Simulation summary

formula  space group  method  result  expt.
Sc3BC  R-3m  r²SCAN, from the Fermi surface  mean free-carrier plasma frequency ω_pl 2.63 eV  -
Cs2PdSn6  P-62m  a sum over the Fermi surface (r²SCAN on LDA's structure, without spin-orbit coupling)  mean free-carrier plasma frequency ω_pl 3.03 eV; ω_p,min over all directions 1.08 eV; ħω_p (largest principal component) 5.01 eV; root mean square Fermi velocity 3.88 10⁵ m/s; resistivity scaling figure of merit ρ_0 × λ 27.9 10⁻¹⁶ Ω m²; ρ_0λ along the optimal transport axis 11.9 10⁻¹⁶ Ω m²  -
YAuAl  Pnma  r²SCAN, from the Fermi surface  mean free-carrier plasma frequency ω_pl 3.58 eV  -
TlYO  P4/nmm  r²SCAN+rVV10, from the Fermi surface  mean free-carrier plasma frequency ω_pl 4.86 eV  -
Th3Cd2C  Pmmm  r²SCAN, from the Fermi surface  mean free-carrier plasma frequency ω_pl 3.05 eV  -
YNiGa4  Cmcm  r²SCAN, from the Fermi surface  mean free-carrier plasma frequency ω_pl 4.79 eV  -
Mn2PtAl  I4/mmm  r²SCAN, from the Fermi surface  mean free-carrier plasma frequency ω_pl 4.18 eV  -
NiTaTe5  Cmcm  r²SCAN+rVV10, from the Fermi surface  mean free-carrier plasma frequency ω_pl 2.98 eV  plasma energy = 3.97 eV (single crystal, along a, Drude-Lorentz fit to polarized infrared reflectance)
CaCu5-type YNi5  -  r²SCAN, from the Fermi surface  mean free-carrier plasma frequency ω_pl 4.39 eV  -
ScTiNi2P2  P21/m  r²SCAN, from the Fermi surface  mean free-carrier plasma frequency ω_pl 1.83 eV  -
MnRhAs  P-62m  r²SCAN, from the Fermi surface  mean free-carrier plasma frequency ω_pl 2.46 eV  -
Zr3Te  I-4  r²SCAN, from the Fermi surface  mean free-carrier plasma frequency ω_pl 1.39 eV  -
Li2PdH2  I4/mmm  r²SCAN, from the Fermi surface  mean free-carrier plasma frequency ω_pl 3.28 eV  -
Nb2BN  Cmcm  r²SCAN, from the Fermi surface  mean free-carrier plasma frequency ω_pl 4.67 eV  -
HfSbTe  P4/nmm  r²SCAN, from the Fermi surface  mean free-carrier plasma frequency ω_pl 4.14 eV  -
BiNi3S2  I4/mmm  r²SCAN, from the Fermi surface  mean free-carrier plasma frequency ω_pl 4.20 eV  -
CaNi5  P6/mmm  r²SCAN, from the Fermi surface  mean free-carrier plasma frequency ω_pl 4.41 eV  -
HfNbSb  Pnma  r²SCAN, from the Fermi surface  mean free-carrier plasma frequency ω_pl 3.13 eV  -
Ba2Ga2I  P63/mmc  r²SCAN+rVV10, from the Fermi surface  mean free-carrier plasma frequency ω_pl 2.03 eV  -
Lu4PbC2Sb  P-6m2  r²SCAN+rVV10, from the Fermi surface  mean free-carrier plasma frequency ω_pl 4.55 eV  -
NbCrSi  P-62m  PBE, from the Fermi surface  mean free-carrier plasma frequency ω_pl 1.90 eV  -
CaY2Te3  Immm  r²SCAN+rVV10, from the Fermi surface  mean free-carrier plasma frequency ω_pl 4.34 eV  -
Pr3Pt2  R-3  r²SCAN+rVV10, from the Fermi surface  mean free-carrier plasma frequency ω_pl 2.11 eV  -
KAg6BiO8  Pm-3  r²SCAN, from the Fermi surface  mean free-carrier plasma frequency ω_pl 2.81 eV  -
ThZr3Se6  C2/m  r²SCAN+rVV10, from the Fermi surface  mean free-carrier plasma frequency ω_pl 3.39 eV  -
YRuB2  Pnma  r²SCAN, from the Fermi surface  mean free-carrier plasma frequency ω_pl 2.07 eV  -
MoPb12S2  R3m  r²SCAN+rVV10, from the Fermi surface  mean free-carrier plasma frequency ω_pl 6.81 eV  -
NiTl  P6/mmm  r²SCAN+rVV10, from the Fermi surface  mean free-carrier plasma frequency ω_pl 4.99 eV  -
LaPt5  P6/mmm  r²SCAN, from the Fermi surface  mean free-carrier plasma frequency ω_pl 4.93 eV  -
NaRe2O6  Fm-3m  r²SCAN, from the Fermi surface  mean free-carrier plasma frequency ω_pl 5.89 eV  -
La2H5  P4/mmm  r²SCAN+rVV10, from the Fermi surface  mean free-carrier plasma frequency ω_pl 2.51 eV  -
Ca3Hg4Po  P-3m1  r²SCAN, from the Fermi surface  mean free-carrier plasma frequency ω_pl 3.13 eV  -